First-principles data

Formula; Space group; Theory; Remark; Result; experiment
LiF; Fm-3m, no. 225; revPBE+D3; -; lattice parameter a 4.003 Å; a = 4.02 Å (X-ray diffraction)
K2EuSiSe5; P21/c, no. 14; HSE06+D3; -; "lattice parameter a 11.474 Å; b lattice parameter 9.656 Å; lattice parameter c 8.735 Å; unit-cell angle β 91.86 °"; -
NbSe3; P21/m; OFR2; -; "lattice parameter a 10.137 Å; b lattice parameter 3.482 Å; lattice parameter c 15.575 Å; unit-cell angle β 108.82 °"; -
Heusler Ru2HfSn; Fm-3m; vdW-DF2; -; lattice parameter a 6.595 Å; -
FeB-type TiSi; Pnma, no. 62; r2SCAN meta-GGA; -; "lattice parameter a 6.506 Å; b lattice parameter 3.633 Å"; a = 6.55, b = 3.64, c = 4.99 Å (published cell of synthetic TiSi, on the paper's own axes)
RhSn2; I4/mcm, no. 140; B3LYP; -; "lattice parameter a 6.561 Å; lattice parameter c 5.744 Å"; a = 6.412, c = 5.655 Å (high-temperature form, CuAl2 type (C16), X-ray diffraction)
CsCdAuS2; Cmme; rev-vdW-DF2; -; "lattice parameter a 6.574 Å; b lattice parameter 13.841 Å; lattice parameter c 6.142 Å"; a = 6.583, b = 14.055, c = 6.037 Å (diffraction, on the paper's own axes)
K4Ge(P2S6)2; C2/c, no. 15; GGA-PBEsol; -; "lattice parameter a 12.007 Å; b lattice parameter 7.870 Å; lattice parameter c 23.163 Å; unit-cell angle β 99.94 °"; -
B2 ScAl; Pm-3m; vdW-DF3-opt2; -; lattice parameter a 3.355 Å; a = 3.45 Å (CsCl type, 298 K)
NaInO2; R-3m, no. 166; rev-vdW-DF2; -; "lattice parameter a 3.261 Å; lattice parameter c 16.404 Å"; a = 3.235, c = 16.35 Å (CsCl2I type)
ScSI; Pmmn, no. 59; BLYP; it relaxed far from the starting structure; "lattice parameter a 4.011 Å; b lattice parameter 5.152 Å; lattice parameter c 15.226 Å"; -
rock-salt ScN; Fm-3m; BLYP; -; lattice parameter a 4.552 Å; a = 4.501 Å (rock-salt, relaxed)
AlB2-type UB2; -; HSE06 hybrid DFT; -; "lattice parameter a 3.100 Å; lattice parameter c 4.007 Å"; a = 3.129, c = 3.989 Å (hexagonal, B-rich)
Cu4O3; I41/amd, no. 141; r2SCAN+rVV10; -; "lattice parameter a 5.765 Å; lattice parameter c 9.849 Å"; a = 5.837, c = 9.932 Å (diffraction)
tetragonal Na3PS4; -; B3LYP; -; "lattice parameter a 7.077 Å; lattice parameter c 7.234 Å"; a = 6.956, c = 7.088 Å (tetragonal, powder XRD)
CeB6; Pm-3m; r2SCANh; -; lattice parameter a 4.132 Å; a = 4.143 Å (338 K, diffraction)
HfNiSn half-Heusler; -; BLYP; -; lattice parameter a 6.208 Å; a = 6.091 Å (powder XRD)
zinc-blende ZnSe; -; GGA-PBE; -; lattice parameter a 5.733 Å; a = 5.67 Å (zincblende, 300 K)
Ca4GdO(BO3)3; Cm, no. 8; vdW-DF-cx; -; "lattice parameter a 8.062 Å; b lattice parameter 15.980 Å; lattice parameter c 3.538 Å; unit-cell angle β 101.17 °"; a = 8.105, b = 16.032, c = 3.56 Å (295 K, powder XRD, on the paper's own axes)
KIn(TeO3)2; Pnma, no. 62; optB88-vdW; -; "lattice parameter a 13.298 Å; b lattice parameter 5.917 Å; lattice parameter c 8.207 Å"; a = 13.304, b = 5.834, c = 8.251 Å (298 K, diffraction, on the paper's own axes)
KCu3S2; C2/m, no. 12; BLYP; it relaxed far from the starting structure; "lattice parameter a 15.267 Å; b lattice parameter 4.011 Å; lattice parameter c 9.384 Å; unit-cell angle β 120.60 °"; a = 14.773, b = 3.946, c = 8.182 Å (single crystal, X-ray diffraction, on the paper's own axes)
LiMgVO4; Cmcm, no. 63; r2SCAN+D4; -; "lattice parameter a 5.608 Å; b lattice parameter 8.546 Å; lattice parameter c 6.195 Å"; a = 5.628, b = 8.612, c = 6.238 Å (293 K, diffraction, on the paper's own axes)
gamma-CuTi-type ZrAg; -; RPBE; -; "lattice parameter a 3.524 Å; lattice parameter c 6.719 Å"; a = 3.468, c = 6.603 Å (diffraction)
Tl4Nb2S11; P-1, no. 2; r2SCAN-L; -; "lattice parameter a 8.020 Å; b lattice parameter 9.012 Å; lattice parameter c 13.346 Å; unit-cell parameter α 72.12 °; unit-cell angle β 88.85 °; γ 85.29 °"; -
LiI; Fm-3m; optB86b-vdW; -; lattice parameter a 5.957 Å; a = 6.06 Å (rock salt, X-ray diffraction)
Na3WO4Cl; P4/nmm, no. 129; r2SCAN+D4; -; "lattice parameter a 7.439 Å; lattice parameter c 5.289 Å"; a = 7.518, c = 5.36 Å (293 K, diffraction)
In(OH)3; R-3, no. 148; GGA-PBE; -; "lattice parameter a 11.443 Å; lattice parameter c 6.937 Å"; -
monoclinic TlGaSe2; C2/c, no. 15; revPBE+D3; "D3 may have made this false; it relaxed far from the starting structure"; "lattice parameter a 10.819 Å; b lattice parameter 10.832 Å; lattice parameter c 15.480 Å; unit-cell angle β 94.67 °"; a = 10.772, b = 10.771, c = 15.636 Å (monoclinic layered, literature crystal structure, on the paper's own axes)
Td-WTe2; -; optB88-vdW; -; "lattice parameter a 3.539 Å; b lattice parameter 6.318 Å; lattice parameter c 14.393 Å"; a = 3.496, b = 6.282, c = 14.073 Å (orthorhombic Td, earlier experimental lattice parameter, on the paper's own axes)
delafossite CuCrO2; -; BEEF-vdW; -; "lattice parameter a 3.010 Å; lattice parameter c 17.365 Å"; a = 2.975, c = 17.103 Å (polycrystal, XRD)
ZnCr2Se4; Fd-3m, no. 227; BEEF-vdW; -; lattice parameter a 10.684 Å; a = 10.498 Å (cubic spinel, 300 K, X-ray diffraction)
brucite (Mg(OH)2); -; HSE06 hybrid DFT; -; "lattice parameter a 3.150 Å; lattice parameter c 4.797 Å"; a = 3.147, c = 4.769 Å (brucite, 299 K, X-ray diffraction)